Simulation summary

| Formula | Symmetry | System | Method | Remark | Result | experimental value |
|---|---|---|---|---|---|---|
| stishovite (SiO2) | P42/mnm | +1.2% shear strain between [001] and [100] | PBE | without LO-TO splitting | highest Γ-point phonon frequency 905 cm^-1 | unstrained SiO2 (P42/mnm): highest zone-centre phonon 966.2 cm⁻¹ (Raman) |
| L12 NbCo3 | Pm-3m | at 7.5 GPa | LDA | - | density of electronic states g(E) within roughly 0.2 eV on either side of the Fermi level 0.958 states/eV per atom; mean Fermi speed 2.749 10⁵ m/s | - |